Computed values

Compound; Symmetry; Method; Remark; Volume [Å3/atom]; expt.
Cd3SnSSe3; Fmm2; BEEF-vdW; -; 24.6; -
Co3Ir6ScZr2; C2/m; HSE06; doubtful: it relaxed to a cell whose proportions differ from the given one's by over 8%; 15.2; -
MoZrHfS6; P312; LDA; -; 18.7; -
InTa4; I4/m; r2SCAN; -; 18.8; -
Tl2Pd3S2; R-3m; r2SCAN; -; 20.2; -
Rh6Ti2B; Fm-3m; PBEsol; -; 13.2; -
Zn2GeSiAs4; I-4; r2SCANh; -; 21.9; -
Pd5Se4; P21/c; PET-OMAD-S (machine-learned potential); -; 18.2; -
IrScY; Pnma; MACE-MPA-0 (machine-learned potential); doubtful: it relaxed to a cell whose proportions differ from the given one's by over 8%; 22.2; -
K2SBrCl5; I4mm; PBEsol; -; 25.8; -
AlTi5; Cmmm; HSE06; -; 16.8; -
Fr3CsH4O4; P1; PBEsol; -; 18.4; -
Ga3In2NiY3; P-62m; MACE-MPA-0 (machine-learned potential); -; 21.8; -
Fe5Si; P-3m1; PBEsol; -; 10.7; -
AgYLaMg; P4mm; SevenNet-0 (machine-learned potential); -; 27.7; -
Cs2IrCl4Br2; I4/mmm; MACE-MPA-0 (machine-learned potential); -; 34.9; -
Al3Zn6Sr3Si2Ge; C2; PBEsol; -; 19.3; -
PtS2Cl2; C2/m; HSE06+D3; -; 21.1; -
Zn3Hg2Se2Te3; R3m; Stillinger-Weber (force field); -; 28.3; -
B4AsP3; P-43m; PBEsol; -; 12.0; -
rutile titanium dioxide; P42/mnm; LDA; -; 10.1; volume = 10.38 Å³/atom (diffraction)
Cd2Cs2OSe2; P-1; r2SCAN; -; 29.9; -
AgLi2I3; Cmc21; PBEsol; -; 32.3; -
Rh4Pt; I4/m; PET-OMat-S (machine-learned potential); -; 14.3; -
PdTa; P4/nmm; r2SCAN; -; 16.5; -
HfNb2Ta2C5; C2/m; MACE-MPA-0 (machine-learned potential); -; 11.5; -
Ta3WMo4Ru4Pt4; Immm; PBEsol; -; 15.0; -
V2Nb2B3; C2/m; PBEsol; -; 12.0; -
Hg5CdMg4S2Se8; Pm; PBEsol; -; 27.0; -
Li4OCl2; I4/mmm; r2SCAN; -; 13.0; -
CaTaNbRu3; I4/mmm; PBEsol; -; 16.8; -
Ga2CuS3I; P1; PET-OMAD-S (machine-learned potential); -; 21.8; -